First-principles data

PET-MAD-S 1.6 (machine-learned potential) gives Ag6SnBi (Pmm2) a lowest optical-branch frequency at the BZ center (negative for an imaginary mode) of 45.22 1/cm. MACE-MPA-0 (machine-learned potential) predicts that orthorhombic NbNiGe2Si2 (F222) has a lowest optical-branch frequency at the BZ center (negative for an imaginary mode) of -33.48 1/cm. PET-MAD-S 1.6 (machine-learned potential) predicts that tetragonal GaAlP2 (P-4m2) has a lowest optical-branch frequency at the BZ center (negative for an imaginary mode) of 125.4 1/cm. PBE predicts that GaAl2P3 (P3m1) has a lowest optical-branch frequency at the BZ center (negative for an imaginary mode) of 85.76 1/cm and an average ε∞ of 8.918. PBE predicts that tetragonal KMgBi (P4/nmm) has a lowest optical-branch frequency at the BZ center (negative for an imaginary mode) of 52.55 1/cm. PBE predicts that AlAs (-3% uniaxial strain along [111], other dimensions held) has a lowest optical-branch frequency at the BZ center (negative for an imaginary mode) of 355.9 1/cm and an average ε∞ of 9.380. Experiment gives unstrained AlAs (F-43m) an electronic permittivity of 8.16. LDA gives rhombohedral MgCdSe2 (R3m) a lowest optical-branch frequency at the BZ center (negative for an imaginary mode) of 41.82 1/cm. MACE-MPA-0 (machine-learned potential) predicts that tetragonal HfZr3S8 (P-4m2) has a lowest optical-branch frequency at the BZ center (negative for an imaginary mode) of -36.02 1/cm. PBEsol predicts that vacancy-ordered double perovskite Cs2PtCl6 (Fm-3m) (-0.5% uniaxial strain along [111]) has a lowest optical-branch frequency at the BZ center (negative for an imaginary mode) of 49.23 1/cm, an average ε∞ of 3.253 and a directionally averaged long-wavelength refractive index of 1.804. When unstrained Cs2PtCl6 (cubic I1_1, Fm-3m) is measured, the refractive index is 1.757 (at 589 nm). rigid-ion Morse (force field) gives orthorhombic ZrGeO4 (Pmmn) a lowest optical-branch frequency at the BZ center (negative for an imaginary mode) of -181.4 1/cm. PBEsol predicts that rhombohedral BiAlS3 (R3c) (at 1 GPa) has a lowest optical-branch frequency at the BZ center (negative for an imaginary mode) of 64.11 1/cm and an average ε∞ of 10.86. PBEsol gives orthorhombic BaBr2 (Pnma) (at 8 GPa) a lowest optical-branch frequency at the BZ center (negative for an imaginary mode) of 53.03 1/cm, an average ε∞ of 4.509 and a directionally averaged long-wavelength refractive index of 2.123. In experiments on BaBr2 (Pnma) at ambient pressure, the refractive index is 1.793 (at 589 nm).